First-principles data

InAl₃N₄ (indium aluminum nitride) (Pm, No. 6), (010)-plane biaxial strain: +2% by WC => calculated minimum direct energy gap 1.886 eV
Sc3AlN4 (Pm-3m), -2.25% uniaxial strain along [001], other dimensions held by DFT-HSE06 => calculated minimum direct energy gap 1.331 eV, total energy per atom referenced to zero strain 7.951 meV atom⁻¹, uniaxial tensile stress (negative in compression) -10.76 GPa
HgCd₅Se₄Te₂ (P3m1, No. 156) by SCAN0 => calculated minimum direct energy gap 1.304 eV
MgHgS₂ (magnesium mercury sulfide) (R3̄m, No. 166) by AK13 => calculated minimum direct energy gap 2.930 eV
BeZn4SeTe4 (Imm2), +1% biaxial strain in the (100) plane by HSEsol => calculated minimum direct energy gap 2.163 eV
zinc-blende CdTe, strained +1.5% in shear between [001] and [110] by DFT-r2SCAN => calculated minimum direct energy gap 1.126 eV [experiment: unstrained CdTe (cubic, F-43m): band gap = 1.45 eV]
RbHS (P21/m) by PBEsol+D3 => calculated minimum direct energy gap 3.039 eV
Lu₃LaTe₄F₄ (Imm2, No. 44) by DFT-PBEsol => calculated minimum direct energy gap 0.760 eV
InAlPAs (P3m1), at 2 GPa by DFT-PBEsol => calculated minimum direct energy gap 1.320 eV
VAg₂AsO₆ (P1̄, No. 2) by DFT-HSE06 => calculated minimum direct energy gap 2.953 eV
Ga₄NP₂As (Pmm2, No. 25), cell parameters taken from Al₄NP₂As by B3LYP => calculated minimum direct energy gap 1.516 eV
FrYSe2 (R-3m), +1.6% uniaxial strain along [11-20] by mBEEF => calculated minimum direct energy gap 2.996 eV
Al₂PSb (P3m1, No. 156), at 4 gigapascals by DFT-HSE06 => calculated minimum direct energy gap 1.062 eV
Sc₂InAlN₄ (scandium indium aluminum nitride) (R3̄m, No. 166), (0001)-plane biaxial strain: +0.75% by DFT-HSE06 => calculated minimum direct energy gap 3.409 eV
In₂S₂BrI (Cm, No. 8) by DFT (LDA) => calculated minimum direct energy gap 1.306 eV
HgZn₃S₄ (mercury zinc sulfide) (Cm, No. 8) by r2SCANh => calculated minimum direct energy gap 2.212 eV
SO2 (P21), at 1.5 GPa by DD-r2SCANH => calculated minimum direct energy gap 7.092 eV
Al₂Cu₂S₃Te (C2, No. 5) by DFT-PBEsol => calculated minimum direct energy gap 1.137 eV
Na₂TeCl₄I₂ (I4/m, No. 87) by DFT-HSE06 => calculated minimum direct energy gap 1.727 eV
LiBSe₂ (I4̄2d, No. 122) by DFT-HSE06 => calculated minimum direct energy gap 2.827 eV
ScGaN₂ (scandium gallium nitride) (Pmn2₁, No. 31) by HLE17 => calculated minimum direct energy gap 3.349 eV
PtRbO₆Br (P312, No. 149), cell parameters taken from RbPtO₆I by DFT-r2SCAN => calculated minimum direct energy gap 1.498 eV
IrSbAs (P2₁/c, No. 14) by HSE03 => calculated minimum direct energy gap 1.201 eV
H₂HgNCl (Pmma, No. 51), uniaxial [010] strain of +0.5% by GW (G0W0 from HSE06) => calculated minimum direct energy gap 5.261 eV
monoclinic TaBiBa₂O₆, uniaxial [001] strain of +2% by HSEsol => calculated minimum direct energy gap 3.364 eV [experiment: TaBiBa2O6 (R-3): band gap = 3.2 eV (film, 40 nm, optical absorption)]
TaRb₃Se₂Po₂ (Fmm2, No. 42) by mTASK => calculated minimum direct energy gap 2.516 eV
GaPS2Se2 (P1) by HISS => calculated minimum direct energy gap 3.780 eV
wurtzite GaN (P63mc), +4.5% shear strain between [11-20] and [1-100] by HISS => calculated minimum direct energy gap 3.906 eV [experiment: unstrained GaN (hexagonal, P63mc): band gap = 3.5 eV (0 K)]
SnGe₄Si (Imm2, No. 44), at 4.5 gigapascals by DFT-r2SCAN => calculated minimum direct energy gap 0.360 eV
AlSiCN (P3m1, No. 156), at 4 gigapascals by DD-PBE0 => calculated minimum direct energy gap 5.685 eV
In₄AlP₅ (indium aluminum phosphide) (R3m, No. 160) by DFT-HSE06 => calculated minimum direct energy gap 1.725 eV [experiment: Al0.2In0.8P (P63mc): band gap = 1.8 eV (nanostructure, 300 K, broad cathodoluminescence peak assigned to the shell)]
MgGeN₂ (P3m1, No. 156), uniaxially strained by -3% along [0001], zero transverse strain by AM05 => calculated minimum direct energy gap 0.354 eV [experiment: MgGeN2 (Pna21): band gap = 4.28 eV (film, optical transmittance)]